Calculated properties

crystal & symmetry & system & experiment & method & remark & result \\
\hline
NbRh & P2/m, #10 & - & - & r²SCAN & - & E$_{form}$ -0.44 eV/atom \\
Mg2Cd3Te5 & R-3m & - & - & r²SCAN+SOC & - & density of states N(E) averaged over approximately E$_{F}$ ± 0.2 eV 0.283 states/eV per atom \\
EuMn$_{2}$P$_{2}$ & P$\bar{3}$m1, #164 & - & - & vdW-DF-cx+U & - & net spin moment 2.11 μB/atom \\
YGa4ScN6 & P3m1 & on the lattice of YGa4AlN6 & - & DD-PBE0 & - & computed minimum direct band gap 3.483 eV \\
rocksalt ScS & Fm$\bar{3}$m, #225 & - & volume = 17.23 Å³/atom (diffraction) & PET-OMAD-S (machine-learned potential) & - & cell volume per atom 17.0 A^3/atom \\
trigonal BaSi$_{2}$ & - & strained +1.8% in shear between [0001] and [1$\bar{1}$00] & - & r²SCAN & - & lowest zone-centre optic mode frequency (negative when imaginary) 132.1 cm-1; λ 0.345; electronic mean free path at T = 300 K 9.167 nm \\
Sm$_{2}$Ag$_{2}$ZnHgGa$_{4}$ & C222, #21 & - & - & PBEsol+SOC & - & density of states N(E) averaged over approximately E$_{F}$ ± 0.2 eV 2.141 states/eV per atom; max. atomic spin moment m$_{s}$ 5.381 μB; maximum absolute m$_{orb}$ over all atomic sites 1.992 μB \\
Ta2Sn2S7Se & P3m1 & - & - & r²SCAN+rVV10 & - & lowest zone-centre optic mode frequency (negative when imaginary) 17.48 cm-1 \\
CdInAlSe$_{3}$Te & P1, #1 & ε = +3.6% along [100], all other strain components zero & - & PET-OMat-S (machine-learned potential) & - & energy relative to the unstrained structure 4.664 meV per atom; uniaxial stress (+ tensile, − compressive) 1.355 GPa \\
NbRhZn & I4mm, #107 & - & - & PBEsol & - & resistivity–mean free path product in the basal plane 14.44 10⁻¹⁶ Ω m²; ρλ along the c-axis 13.85 10⁻¹⁶ Ω m² \\
Ba2ScRuO6 & Fm-3m & - & - & MGGAC & not the ground state & net spin moment 0.30 μB/atom \\
ordered Sn$_{0.5}$Ge$_{1.5}$Pb$_{3}$ & I$\bar{4}$m2, #119 & - & - & r²SCAN & - & density of states N(E) averaged over approximately E$_{F}$ ± 0.2 eV 0.210 states/eV per atom \\